DFT results

rVV10 run on monoclinic KSnFI₂ (P2₁/m), +1.5% biaxial strain parallel to (001) finished: volume = 32.5 Å³/atom
PBEsol run on cubic Pb₂FeWO₆ (Fm-3m) finished: net magnetic moment = 0.40 μB/atom
LDA run on tetragonal BaIn₂AgZn (I4mm) finished: density of states within about 0.2 eV of the Fermi level = 0.546 states/eV per atom
MACE-MPA-0 (machine-learned potential) run on monoclinic MgHg₃RhNi (C2/m), external pressure of 4 GPa finished: lowest optical phonon at the zone centre (negative if imaginary) = 13.90 cm⁻¹
HSE06+BSE run on monoclinic Ca₂SnF₈ (C2/m), +2.25% [010]/[001] shear strain finished: binding energy of the lowest direct exciton = 1.657 eV, energy of the lowest bright exciton = 5.561 eV, refractive index at 589 nm with excitons = 1.533
r²SCAN+D3(BJ) run on monoclinic Cu₂ZnSiSSe₃ (Cm), +1.6% biaxial strain parallel to (001) finished: computed smallest direct gap = 0.969 eV
HSE12 run on cubic CsLi₂Sb (Fm-3m) finished: computed smallest direct gap = 1.893 eV, hole mass (harmonic mean over directions) = 0.237 m_e
WC run on Li2O (Fm-3m), +1% uniaxial strain along [001] finished: volume = 8.4 Å³/atom; vs expt.: unstrained Li2O (Fm-3m): volume 8.26 Å³/atom (diffraction)
HSE06 run on monoclinic LaY₃Sb₂Se₂ (Pm), -1.5% (100) biaxial strain, out-of-plane dimension fixed finished: density of states within about 0.2 eV of the Fermi level = 0.316 states/eV per atom, energy relative to the unstrained cell = 6.257 meV/atom, mean in-plane stress, positive in tension = -2.489 GPa
MACE-MPA-0 (machine-learned potential) run on NiRh4Al5 (P4/m) finished: volume = 13.3 Å³/atom
r²SCAN+D3(BJ)-ATM run on tetragonal Na₂CdSnSe₄ (I-4) finished: computed band gap = 1.86 eV
optPBE-vdW run on Ca2IrPtZn (Cm) finished: volume = 21.1 Å³/atom
SevenNet-0 (machine-learned potential) run on tetragonal CuAuSn₂Sb₂ (P-4m2) finished: volume = 25.1 Å³/atom
PBEsol run on C16 NiZr₂ finished: volume = 17.7 Å³/atom; vs expt.: volume 18.32 Å³/atom (diffraction)
r2SCAN run on L21 FeCo₂Ga finished: net magnetic moment = 1.29 μB/atom; vs expt.: saturation moment per atom 1.26 μB
Tersoff (force field) run on GeSi7 (P-43m), +2.4% uniaxial strain along [111] finished: volume = 20.6 Å³/atom
PBEsol run on tetragonal CuAl₂AsSe₂ (I-4m2) finished: elastic Debye temperature = 318.3 K
B1WC run on Zr2Pt2PbSn (R3m) finished: computed band gap = 1.47 eV
HISS run on chalcopyrite copper aluminum disulfide finished: volume = 18.5 Å³/atom; vs expt.: volume 18.38 Å³/atom (diffraction)
LDA run on hexagonal Ti₂Al (P6₃/mmc) finished: density of states within about 0.2 eV of the Fermi level = 1.097 states/eV per atom
HSEsol run on Heusler FeCo₂Ge finished: density of states within about 0.2 eV of the Fermi level = 0.116 states/eV per atom, spin polarisation near the Fermi level = 100 %, largest spin moment on one atom = 3.291 μB
rVV10 run on rhombohedral GeIn₂S₂Te₂ (R3m) finished: formation energy = -0.36 eV/atom
SOGGA11 run on tetragonal MgLaCuGa₂ (I-4m2) finished: volume = 21.5 Å³/atom
PBEsol run on FeB2 (Pnma), at 20 GPa finished: lowest optical phonon at the zone centre (negative if imaginary) = 276.7 cm⁻¹, mean lattice thermal conductivity at 300 K = 75.07 W/(m K), mean lattice thermal conductivity at 300 K with a single isotope of each element = 78.47 W/(m K)